Computed values

We ran PET-MAD-S 1.6 (machine-learned potential) on Ta3MoSi2 (Fmm2, No. 42) and found that its average volume per atom is 16 Å^3/atom. We ran r²SCAN on Cs2Zn2AsP (P-6m2, No. 187) and found that its average volume per atom is 30 Å^3/atom. We ran MACE-MPA-0 (machine-learned potential) on CoRh (P4/nmm, No. 129) and found that its average volume per atom is 13 Å^3/atom. We ran r²SCAN on MgCs2SiTeSe3 (Cm) and found that its average volume per atom is 34 Å^3/atom. When Co2Ni3Pt5Cu6 (P1, No. 1) (P1 atomic arrangement with 41% mixed pairs) is calculated with SevenNet-0 (machine-learned potential), the average volume per atom is 13 Å^3/atom. We ran r2SCAN+SOC on HfRhP (Pnma, No. 62) (+3% equibiaxial strain in (001)) and found that its average volume per atom is 16 Å^3/atom. We ran GFN1-xTB (tight binding) on Al8PAs5Sb2 (R3m, No. 160) (+1% equibiaxial strain in (11-20)) and found that its average volume per atom is 23 Å^3/atom. We ran r²SCAN on H-type La2Si2O7 (P-1) (-1.5% uniaxial strain along [010]) and found that its average volume per atom is 13 Å^3/atom. When unstrained La2Si2O7 (P-1) is measured, the volume is 13.17 Å³/atom (diffraction). We ran HSE on Pd4CoNiIn6 (I4/mmm, No. 139) and found that its average volume per atom is 17 Å^3/atom. We ran optB88-vdW on C2HBr5 (Pnma) (at 1.5 GPa) and found that its average volume per atom is 23 Å^3/atom. We ran r2SCAN+D3(BJ) on tetragonal CaTiO3 perovskite (+1.5% uniaxial deformation along [110]) and found that its average volume per atom is 11 Å^3/atom. In experiments on unstrained CaTiO3 (I4/mcm), the volume is 11.76 Å³/atom (298 K, diffraction). When Ta6PdPt (Pm-3, No. 200) is calculated with MACE-MPA-0 (machine-learned potential), the average volume per atom is 17 Å^3/atom.